Q: What does HSE06+D3(BJ) give for Pd substituting for Nb in 1T-NbS2 in P-3m1 (1 in 9)?
A: The ΔE_sub is 3.38 eV.

Task: estimate the DFT (PBEsol) result for V_{Na}[0] in NaLi4NBr2 in R-3m (32-atom cell, from the pure elements).
Answer: ΔEf 1.41 eV

Q: What does hybrid DFT (HSE06) give for a (100)-oriented CdHgSSe surface in Pmn21 (4.2 Å film)?
A: The electron affinity (EA) is 3.67 eV.

Task: estimate the DFT (PBEsol) result for Zr_{Sc} in SrScPt2In in I-4m2 (1 in 5).
Answer: DOS near EF (about ±0.4 eV) 0.676 states/eV per atom

Q: What does PBEsol+DMFT give for a (100)-oriented La2Cu2O5 surface in Pbam (5.4 Å film)?
A: The calculated band gap Eg is 0.00 eV.

Task: estimate the DFT (r2SCAN) result for TiRuFeAl in F-43m.
Answer: frequency of the lowest Γ-point optical mode (negative values denote imaginary frequencies) 112.4 cm⁻¹

Task: estimate the DFT (PBEsol) result for In2Al3GaP3As3 in P1.
Answer: mixing energy relative to In2Ga4P3As3 and In2Al4P3As3 in the P1 structure 4.159 meV per atom

Task: estimate the hybrid DFT (HSE06) result for V_{Tl}[0] in TlCuSe in P4/nmm (24-atom cell).
Answer: calculated largest energy gap near the Fermi level 0.751 eV and calculated E_LUMO − E_HOMO 0.000 eV
Experimentally, TlCuSe (P4/nmm) has a band gap of 0.56 eV (polycrystal, doped, Arrhenius fit of Hall carrier density).

Q: What does rMS-RPBEl give for a (100) slab of SrRhZn (about 9 Å thick (on the ordered crystal's own axes), with Cu for the outermost Rh)?
A: The workfunction is 2.87 eV.

Q: What does PBEsol+DMFT give for the (10-10) surface of Ni6Zn2Ge in P-62m (5.9 Å film)?
A: The largest screened d-shell local moment in the paramagnetic phase is 0.272 μB, the maximum equal-time d-shell moment is 0.996 μB and the quasiparticle mass enhancement is 1.829.

Q: What does hybrid DFT (HSE06) give for Sb_{As} (site 1 of 2) in Ga2Al2PAs3 in Pmm2 (1 in 12)?
A: The calculated largest energy gap near the Fermi level is 1.785 eV and the calculated E_LUMO − E_HOMO is 1.785 eV.

Task: estimate the DFT (r2SCAN) result for LaIrZn in P-62m.
Answer: ΔEf -0.68 eV atom⁻¹

Task: estimate the SOGGA result for Zr_{Ga}[0] in Zr3GaC2 in P63/mmc (36-atom cell).
Answer: DOS near EF (about ±0.4 eV) 0.327 states/eV per atom

Task: estimate the PET-OMat-S (machine-learned potential) result for a (010)-oriented MnFe3Co2 surface in Cmmm (11.9 Å film).
Answer: surface energy per unit area 2.39 J m⁻²

Q: What does GAM give for Ni3C in P6322?
A: The calculated band gap Eg is 0.00 eV.

Q: What does DFT (r2SCAN) give for a (001)-oriented LaRh4Ge2 surface in P42/mnm (9.7 Å film)?
A: The mean nearest-neighbour (NN) spacing is 2.548 angstrom, the distance between the top and bottom atomic planes of the slab is 7.849 angstrom and the smallest interatomic separation is 2.445 angstrom.